La2Ir [P-3m1] / SCAN / cell volume per atom 35.1 Å³ per atom
SnTe2 [P21/c] / rVV10 / cell volume per atom 36.9 Å³ per atom
Ni6SiGa [P4/mmm] / HISS (remark: doubtful) / cell volume per atom 10.8 Å³ per atom
Sn2STe3 [P-3m1] / optPBE-vdW / cell volume per atom 31.7 Å³ per atom
Ag2CdSiTe4 [I-42m] / PET-OMAD-S+D3(BJ) (machine-learned potential) / cell volume per atom 29.5 Å³ per atom
AlSiP [Cm] / r²SCAN+D3(BJ) / cell volume per atom 20.3 Å³ per atom
CaYAgTe3 [Cmcm] / PET-MAD-S 1.6 (machine-learned potential) / cell volume per atom 29.7 Å³ per atom
Mo3As2P [R32] / PBEsol / cell volume per atom 15.3 Å³ per atom
Ba3SrTa2O9 [P-3m1], +1.2% isotropic strain within the (10-10) plane / TM / cell volume per atom 15.8 Å³ per atom; vs experiment: unstrained Ba3SrTa2O9 (P63/mmc): volume = 16.34 Å³/atom (diffraction)
MoRhCu2 [P4/mmm] / SG4 / cell volume per atom 13.1 Å³ per atom
Zr2AuCu [P4/mmm] / HISS+SOC (remark: doubtful: it relaxed to a cell whose proportions differ from the given one's by over 8%) / cell volume per atom 18.6 Å³ per atom
AlHf4N4 [I4/m] / PET-OMat-S (machine-learned potential) / cell volume per atom 12.5 Å³ per atom
MgCdZnSe3 [Imm2] / PBEsol+D3(BJ) / cell volume per atom 24.7 Å³ per atom
Ba3Sr3S2Se4 [C2] / r2SCAN / cell volume per atom 32.6 Å³ per atom
CaMnCr4Se8 [F-43m], -1% uniaxial strain along [111] / HISS / cell volume per atom 22.9 Å³ per atom
BaSr2Tl3S3Cl3 [Cm], -1% isotropic strain within the (001) plane / PET-OMAD-S (machine-learned potential) / cell volume per atom 30.7 Å³ per atom
CaEu2La3Zn3In3 [Imm2] / PET-OMat-S (machine-learned potential) / cell volume per atom 28.9 Å³ per atom
CaZnCN [P4/nmm] / r2SCAN / cell volume per atom 12.3 Å³ per atom
In3GaS4 [R3m] / r²SCAN+D3(BJ) / cell volume per atom 25.1 Å³ per atom
CsTiO6I [P312] / r²SCAN+D3(BJ) / cell volume per atom 17.3 Å³ per atom
PbScO2F [P21/m] / PBEsol / cell volume per atom 15.4 Å³ per atom
Al3N2P [P3m1] / r2SCAN / cell volume per atom 13.3 Å³ per atom
GaAl2N2P [P3m1], under uniaxial strain of -0.75% in the [11-20] direction / SevenNet-l3i5 (machine-learned potential) / cell volume per atom 13.6 Å³ per atom
AuZrAsO5 [C2/c] / AM05 / cell volume per atom 15.0 Å³ per atom